Simulation summary

We ran MACE-MPA-0+D3(BJ) (machine-learned potential) on C20H17N3O3 in P1 (at 4 GPa) and found that its volume is 9 Å³/atom. In the lab, C20H17N3O3 (P1) at ambient pressure shows a volume of 10.45 Å³/atom (293 K, diffraction). We ran HSE06 hybrid DFT on Na2GeMoN4 in I-4, no. 82 and found that its volume is 14 Å³/atom. When Ti4W5 in I4/mmm, no. 139 is calculated with EAM (force field), the volume is 17 Å³/atom. We ran PET-MAD-S 1.6 (machine-learned potential) on HfZr2Ag in P4/mmm (-1% biaxial strain in the (110) plane) and found that its volume is 22 Å³/atom. We ran PET-OMAD-S (machine-learned potential) on Pd3In in Pm-3m, no. 221 (+2.4% (110) biaxial strain) and found that its volume is 16 Å³/atom. When In5Te6 in C2/m, no. 12 (-1.5% (010) biaxial strain) is calculated with r2SCAN meta-GGA, the volume is 31 Å³/atom. When Ti5In4 in I4/mmm is calculated with PET-OMat-S (machine-learned potential), the volume is 19 Å³/atom. When HfCr6Ge6 in P6/mmm, no. 191 is calculated with DFT (PBE), the volume is 14 Å³/atom. When InSnO3 in P-31m, no. 162 is calculated with DFT (PBEsol), the volume is 17 Å³/atom. When NiCo4Ge2 in R-3m is calculated with r2SCAN meta-GGA (remark: doubtful), the volume is 12 Å³/atom. When pyrochlore Bi2Ir2O7 (+0.75% (111) biaxial strain) is calculated with WC, the volume is 13 Å³/atom. We ran DFT (PBEsol) on Ru4Cu3Ag2 in Imm2, no. 44 and found that its volume is 13 Å³/atom. When Sc4CSeS2 in P-1, no. 2 (+2.4% (001) biaxial strain) is calculated with DFT (PBEsol), the volume is 17 Å³/atom. We ran MACE-MPA-0 (machine-learned potential) on Ca3V2O6 in R-3c, no. 167 and found that its volume is 12 Å³/atom. We ran DFT (PBEsol) on Ti4Ru2NiAl9 in P4mm, no. 99 (ε_[001] = +3%, uniaxial) and found that its volume is 15 Å³/atom. When Ca2TiSnPN3 in Pm (-2.4% biaxial strain in the (001) plane) is calculated with HSE06 hybrid DFT, the volume is 14 Å³/atom.